Simulation summary

Crystal; Space group; Theory; Relative volume increase due to zero-point motion [% of volume]; Volume V at T = 300 K [Å³ per atom]; Density at 300 K [g/cm³]; Static-lattice bulk modulus [GPa]; Bulk modulus of elasticity at 0 K [GPa]; Bulk modulus of elasticity at 300 K [GPa]; expt.
B2 FeCo; -; r2SCAN meta-GGA; 0.47; 11.53; 8.26; 200; 196; 193; volume = 11.66 Å³/atom (diffraction), density = 8.2 g/cm³ (wairauite), bulk modulus = 188 GPa (300 K)
black P; Cmce; r2SCAN+rVV10; 0.35; 19.88; 2.59; 25; 24; 24; volume = 19.03 Å³/atom (293 K, diffraction), density = 2.69 g/cm³ (black, orthorhombic, 295 K), bulk modulus = 29.8 GPa (A17 orthorhombic, 300 K, high-pressure powder XRD in diamond anvil cell)
beta-Ti3Au; Pm-3n; r2SCAN meta-GGA; 0.41; 16.64; 8.50; 144; 142; 139; volume = 16.54 Å³/atom (diffraction)
Ta6Ni16Si7 G phase; -; r2SCAN meta-GGA; 0.45; 12.03; 10.57; 248; 244; 239; -
cubic Sc6Pd7Al16; Fm-3m, no. 225; r2SCAN meta-GGA; 0.57; 16.68; 4.97; 122; 120; 117; -
orthorhombic Sc4GeTe3; Cmmm, no. 65; r2SCAN meta-GGA; 0.45; 24.79; 5.32; 68; 67; 65; -
metallic rhodium (Rh); -; r2SCAN meta-GGA; 0.33; 13.83; 12.35; 280; 276; 270; volume = 13.75 Å³/atom (diffraction), density = 12.41 g/cm³ (ccp, 293 K), bulk modulus = 270.4 GPa (298 K, isothermal)
cubic Ti3TaN4; Pm-3m, no. 221; r2SCAN meta-GGA; 0.69; 9.91; 7.97; 311; 303; 299; -
A15 Mo3Al; -; r2SCAN meta-GGA; 0.33; 15.22; 8.59; 235; 232; 229; density = 8.619 g/cm³ (X-ray)
SnGe7; P-43m; r2SCAN meta-GGA; 0.38; 24.51; 5.31; 65; 64; 63; -
B2 IrAl; Pm-3m, no. 221; r2SCAN meta-GGA; 0.41; 13.52; 13.46; 250; 246; 242; density = 13.709 g/cm³ (X-ray)
tetragonal RhIn3; P42/mnm, no. 136; r2SCAN meta-GGA; 0.32; 22.40; 8.29; 86; 84; 82; -